Simulation summary

Cu15Sb4BTe20 (I-4, #82); r2SCAN; volume per atom 26.8 Å³/atom
LiZn6Mo16TcO56 (P1, #1); r2SCAN; mass density 3.49 g/cm3; E_compound − E_competing phases 67 meV/atom; cohesive energy of the solid 5.29 eV per atom
BeAl2SiN4 (Pna21, #33), interstitial cobalt atom (Co(i)); the study of a defect (r2SCAN, against HSE06's band edges); defect formation energy E_f (EF at midgap, most favorable chemical potentials) 5.72 eV; Co_i formation energy (EF at midgap, elemental Co reference) 5.72 eV
CmTi2O6 (C2/m, #12); r2SCAN+U; B0 141 GPa
K3LiMgNiAs2S2 (P2221); HSE06; calculated Eg 1.45 eV
Sr3Fe2MoO9 (C2/m, #12); a search for hops corrected in HSE06 (with a learned potential, which alone relaxed some or all structures); HSE06 hybrid-functional diffusion barrier of oxygen vacancies along the easiest route 1.05 eV
Zn7CrTa16O48 (Cmmm); r2SCANh; mass density 8.44 g/cm3; E_compound − E_competing phases 13 meV/atom
Na2ZnO2 (P21/c, #14); r2SCAN; net magnetization 0.00 Bohr magnetons per atom
BeSnP2 (Pna21, #33); r2SCAN+rVV10; volume per atom 19.7 Å³/atom
Rb5Gd2Sc3O10 (Cmcm, #63); r2SCAN+rVV10; E_compound − E_competing phases 18 meV/atom
Ra2ZrTaO6 (R-3m, #166); r2SCAN; G 98 GPa; Young modulus 248 GPa
Mn3N (Cmmm); r2SCAN; calculated Eg 0.00 eV
kuramite Cu3SnS4; r2SCAN; mass density 4.73 g/cm3; E_compound − E_competing phases -18 meV/atom; cohesive energy of the solid 3.78 eV per atom; density of states at the Fermi level 0.48 per eV per atom [experiment: density 4.56 g/cm³ (kuramite)]
(10-10)-oriented Cd(SH)Cl surface (P63mc, #186); HSE06, as a correction to r2SCAN+rVV10; ionisation potential at the HSE06 level 6.72 eV; hybrid-functional (HSE06) electron affinity at the most stable facet 3.05 eV
Ba26ScO26N (I4mm, #107); r2SCAN0; formation energy from the elements -2.69 eV per atom
(100)-oriented ZrNi4Zn surface (F-43m, #216), spin polarization neglected; r2SCAN; workfunction 4.70 eV
brannerite-type thorium titanate; r2SCAN+rVV10; net magnetization 0.00 Bohr magnetons per atom
BaTm2O4 (Cmcm); r2SCAN; mass density 8.46 g/cm3; E_compound − E_competing phases 46 meV/atom
(110)-oriented cubic perovskite cesium calcium hydride surface; r2SCAN+rVV10; surface formation energy 0.63 J/m2
Sr3N8 (P4/mmm); HSE06; calculated Eg 1.14 eV
ZnGa3ON3 (P1, #1); HSE06; calculated Eg 2.65 eV
Ba2Ca2SnTe5 (C2, #5), interstitial hydrogen atom (H(i)); r2SCAN, against HSE06's band edges; donor ionisation energy (EC − ED) 1.35 eV; acceptor CTL w.r.t. VBM 0.84 eV; depth ΔE of the deepest defect level from the closer of Ec and Ev 0.84 eV; formation energy of H_i⁺ at the VBM 0.82 eV
Y3AlSi5ON10 (P2, #3), site: Y1; an estimate of Ce³⁺'s light (r2SCAN+U ΔSCF and a learned potential's force constants, scaled to measurement); estimated photon energy of 5d → 4f emission from trivalent cerium 2.21 eV
Sc4Zr3MoN8 (R-3m, #166); r2SCAN; mass density 6.00 g/cm3; cohesive energy of the solid 6.72 eV per atom; density of states at the Fermi level 0.23 per eV per atom
Co2Sc3AlO8 (P4332, #212); r2SCAN+U; volume per atom 11.3 Å³/atom
ordered Ba0.5Sr0.5Be2N2 (P4/mmm, #123); r2SCAN+rVV10; volume per atom 10.3 Å³/atom
HfAl2 (Cmmm); r2SCAN; net magnetization 0.00 Bohr magnetons per atom
RbSrAu3 (Cmcm); r2SCAN; calculated Eg 0.00 eV
HgSn10As30 (R-3m, #166); r2SCAN+rVV10; B0 38 GPa
Na3ScF6 (P21/c); r2SCAN+rVV10; B0 52 GPa [experiment: bulk modulus 46 GPa (single crystal, high-pressure single-crystal X-ray diffraction)]
ThSi (I41/amd); r2SCAN+rVV10; net magnetization 0.00 Bohr magnetons per atom
CsPb2BiSe2S2 (R-3m, #166), neutral lead monovacancy (V(Pb)); r2SCAN+rVV10; ΔM_tot per vacancy 0.00 μ_B